Computed values

## lanthanum vanadium oxide LaVO4 (I41/a), initialized in the I41/a phase
GGA-PBEsol results
remark: without LO-TO splitting
top optical phonon: 833 cm-1
expt.: LaVO4 (P21/c): highest zone-centre phonon 882 cm⁻¹ (single crystal, polarized Raman)

## ordered Sn0.125Ge0.25Si0.625 (Pmm2)
DFT-LDA results
remark: without LO-TO splitting
top optical phonon: 466 cm-1

## Cs2SCl6 (Fm-3m)
r²SCAN results
remark: without LO-TO splitting
top optical phonon: 332 cm-1

## ZrSiO4 (I-4m2)
r²SCAN results
remark: without LO-TO splitting
top optical phonon: 791 cm-1
expt.: ZrSiO4 (zircon, tetragonal, I41/amd): highest zone-centre phonon 1008 cm⁻¹ (Raman spectroscopy)

## ZnHf4InC2 (P-6m2)
SevenNet-0 (machine-learned potential) results
remark: without LO-TO splitting
top optical phonon: 501 cm-1

## Li2ZrCl6 (R-3)
rVV10 results
remark: without LO-TO splitting
top optical phonon: 335 cm-1

## molybdenum sulfide MoS3 (Pnma)
r²SCAN+rVV10 results
remark: without LO-TO splitting
top optical phonon: 555 cm-1

## TaCr2 (Fd-3m), +1.5% biaxial strain in the (111) plane
r²SCAN results
remark: without LO-TO splitting
top optical phonon: 405 cm-1

## zinc selenide ZnSe (R3m), (0001) in-plane biaxial strain of +1%
HSE results
remark: without LO-TO splitting
top optical phonon: 234 cm-1
expt.: unstrained ZnSe (zinc blende, F-43m): highest zone-centre phonon 205 cm⁻¹ (powder, 300 K, Raman scattering)

## HfNb (Fd-3m)
BEEF-vdW results
remark: without LO-TO splitting
top optical phonon: 161 cm-1

## barium lanthanum oxide BaLa2O2 (I4/mmm), same cell size and shape as BaY2O2
r²SCAN results
remark: without LO-TO splitting
top optical phonon: 445 cm-1

## intermetallic HfIrRhIn (I-4m2)
MACE-MPA-0 (machine-learned potential) results
remark: without LO-TO splitting
top optical phonon: 179 cm-1

## KCd4Sb3 (P4/mmm)
MACE-MPA-0 (machine-learned potential) results
remark: without LO-TO splitting
top optical phonon: 133 cm-1

## vanadium cobalt germanide VCoGe (P63/mmc), (0001) in-plane biaxial strain of -1.6%
PET-OMAD-S (machine-learned potential) results
remark: without LO-TO splitting
top optical phonon: 325 cm-1

## LiNbO3-type MgTiO3 (R3c)
GGA-PBEsol results
remark: without LO-TO splitting
top optical phonon: 780 cm-1
expt.: MgTiO3 (R-3): highest zone-centre phonon 714 cm⁻¹ (powder, 293 K, Raman spectroscopy)

## strontium aluminum arsenide Sr3Al2As4 (C2/c), under 1 GPa pressure
r²SCAN results
remark: without LO-TO splitting
top optical phonon: 353 cm-1

## 3R-NbS2, (0001) in-plane biaxial strain of -1%
optB88-vdW results
remark: without LO-TO splitting
top optical phonon: 378 cm-1
expt.: unstrained NbS2 (3-layer polytype, R3m): highest zone-centre phonon 450 cm⁻¹ (Raman spectroscopy)

## InB3N4 (P-4m2)
GFN1-xTB (tight binding) results
remark: without LO-TO splitting
top optical phonon: 957 cm-1

## AgH2N (P-421m)
rVV10 results
remark: without LO-TO splitting
top optical phonon: 3273 cm-1

## sodium silver titanium sulfide NaAg3TiS4 (P-43m)
r²SCAN results
remark: without LO-TO splitting
top optical phonon: 382 cm-1

## strontium thorium fluoride SrThF6 (R-3)
r²SCAN results
remark: without LO-TO splitting
top optical phonon: 560 cm-1

## Al2S2Se (Cc)
GGA-PBEsol results
remark: without LO-TO splitting
top optical phonon: 493 cm-1

## cadmium beryllium telluride Cd4BeTe5 (R3m)
HSE results
remark: without LO-TO splitting
top optical phonon: 471 cm-1

## lanthanum nickel germanide La2Ni3Ge (P-6m2), +1% (0001) biaxial strain, out-of-plane dimension fixed
r²SCAN results
remark: without LO-TO splitting
top optical phonon: 225 cm-1

## intermetallic HfCu2 (P6/mmm), +2.25% (0001) biaxial strain, out-of-plane dimension fixed
HSE results
remark: without LO-TO splitting
top optical phonon: 200 cm-1

## Ga2SeS (P3m1), +1% uniaxial strain along [1-100]
rVV10 results
remark: without LO-TO splitting
top optical phonon: 316 cm-1
expt.: unstrained GaSe0.5S0.5 (alloy, layered hexagonal, P63/mmc): highest zone-centre phonon 340 cm⁻¹ (Raman spectroscopy)

## intermetallic Fe2CoPtNi2 (P4mm), -2.4% (110) biaxial strain, out-of-plane dimension fixed
PET-OMat-S (machine-learned potential) results
remark: without LO-TO splitting
top optical phonon: 294 cm-1

## strontium ruthenium rhodium phosphide SrRuRhP2 (I-4m2)
SevenNet-l3i5 (machine-learned potential) results
remark: without LO-TO splitting
top optical phonon: 376 cm-1

## intermetallic NbRuPdCu (Pmmm)
HSEsol results
remark: without LO-TO splitting
top optical phonon: 245 cm-1

## CuLa2LiO2S2 (P-4m2)
r²SCAN+D4 results
remark: without LO-TO splitting
top optical phonon: 490 cm-1

## barium silver silicide BaAg2Si2 (I4/mmm)
r²SCAN results
remark: without LO-TO splitting
top optical phonon: 353 cm-1

## cesium rubidium tin oxide CsRbSn2O3 (C2)
MACE-MPA-0 (machine-learned potential) results
remark: without LO-TO splitting
top optical phonon: 561 cm-1